DFT results

- tetragonal Na$_{4}$CaPd$_{15}$ (space group P4/mmm, #123): r²SCAN shear modulus 37 GPa, Young's modulus 100 GPa
- Mg5NbRh4 (space group Cmmm): r²SCAN shear modulus 64 GPa, Young's modulus 157 GPa
- In3TeSe2 (space group P63cm): r2SCAN+rVV10 shear modulus 14 GPa, Young's modulus 36 GPa
- monoclinic RbZr$_{10}$O$_{4}$N$_{8}$ (space group P2/m, #10): r²SCAN shear modulus 76 GPa, Young's modulus 192 GPa
- tetragonal TiZn$_{2}$Al (space group P4/mmm, #123): r²SCAN shear modulus 81 GPa, Young's modulus 198 GPa
- orthorhombic AgAl$_{2}$AsS$_{2}$ (space group Cmc2$_{1}$, #36): r²SCAN shear modulus 25 GPa, Young's modulus 68 GPa
- rhombohedral TiRuO$_{3}$ (space group R-3, #148): r2SCAN+U+rVV10 shear modulus 81 GPa, Young's modulus 218 GPa
- tetragonal CuAl$_{2}$VN$_{4}$ (space group I-42m, #121): r2SCAN+rVV10 shear modulus 90 GPa, Young's modulus 235 GPa
- Mn2Fe2NiBi4 (space group C2/m): r²SCAN shear modulus 21 GPa, Young's modulus 54 GPa
- CuB2O4 (space group P21/c): r²SCAN shear modulus 58 GPa, Young's modulus 143 GPa
- trigonal Li$_{18}$BeZn$_{5}$P$_{3}$ (space group P31m, #157): PBEsol shear modulus 32 GPa, Young's modulus 77 GPa
- LSO (Lu$_{2}$SiO$_{5}$): r²SCAN shear modulus 68 GPa, Young's modulus 169 GPa; vs observed: shear modulus = 71 GPa (polycrystal, 295 K, impulse excitation), Young's modulus = 176 GPa (polycrystal, 295 K, impulse excitation)
- Li2CaSiS4 (space group I-42m): r2SCAN+rVV10 shear modulus 26 GPa, Young's modulus 67 GPa
- triclinic Cd$_{2}$GeSiAsP$_{3}$ (space group P1, #1): r²SCAN shear modulus 38 GPa, Young's modulus 98 GPa
- hexagonal MnN (space group P6$_{3}$/mmc, #194): r²SCAN shear modulus 96 GPa, Young's modulus 249 GPa
- SrHf2ZrN4 (space group R-3m): r²SCAN shear modulus 147 GPa, Young's modulus 358 GPa
- Sc2Mg2Pt3 (space group I4/mmm): r²SCAN shear modulus 47 GPa, Young's modulus 124 GPa
- trigonal Zr$_{20}$Cd$_{7}$Ga$_{5}$N$_{12}$ (space group P3m1, #156): r²SCAN shear modulus 71 GPa, Young's modulus 181 GPa
- CrSi2-type TaGe$_{2}$: r²SCAN shear modulus 118 GPa, Young's modulus 284 GPa
- cubic Rb$_{3}$Ga$_{5}$As$_{14}$ (space group P23, #195): r2SCAN+rVV10 shear modulus 27 GPa, Young's modulus 66 GPa
- orthorhombic Nd$_{2}$SmPa$_{3}$O$_{12}$ (space group Fddd, #70): r²SCAN shear modulus 75 GPa, Young's modulus 202 GPa
- W3Ni4Pt2 (space group C2/m): r²SCAN shear modulus 116 GPa, Young's modulus 307 GPa
- tetragonal Ta$_{3}$Au (space group P4/nmm, #129): r²SCAN shear modulus 70 GPa, Young's modulus 189 GPa
- BaCa2Cl6 (space group P-31m): r²SCAN shear modulus 9 GPa, Young's modulus 25 GPa
- orthorhombic LaPdGe$_{2}$ (space group Cmcm, #63): r²SCAN shear modulus 43 GPa, Young's modulus 112 GPa
- cubic Ag$_{7}$CrO$_{12}$ (space group F-43m, #216): r²SCAN shear modulus 42 GPa, Young's modulus 114 GPa
- orthorhombic BaGd$_{2}$O$_{4}$ (space group Pnma, #62): r²SCAN shear modulus 57 GPa, Young's modulus 148 GPa
- Ba8Zr3Ta4O24 (space group R-3m): r²SCAN shear modulus 58 GPa, Young's modulus 151 GPa
- trigonal ZnSe (space group P-3m1, #164): r2SCAN+rVV10 shear modulus 9 GPa, Young's modulus 23 GPa; vs observed: ZnSe (F-43m): shear modulus = 28.9 GPa (polycrystal, ultrasonic pulse-echo overlap), Young's modulus = 67 GPa (polycrystal, standard CVD)
- Cu2Ni2Mo3O12 (space group Pnma): r2SCAN+U shear modulus 24 GPa, Young's modulus 65 GPa
- orthorhombic NaLi$_{8}$Co$_{12}$Al$_{15}$ (space group Cmmm, #65): r²SCAN shear modulus 44 GPa, Young's modulus 107 GPa
- monoclinic BaZr$_{4}$N$_{6}$ (space group P2/c, #13): r²SCAN shear modulus 51 GPa, Young's modulus 136 GPa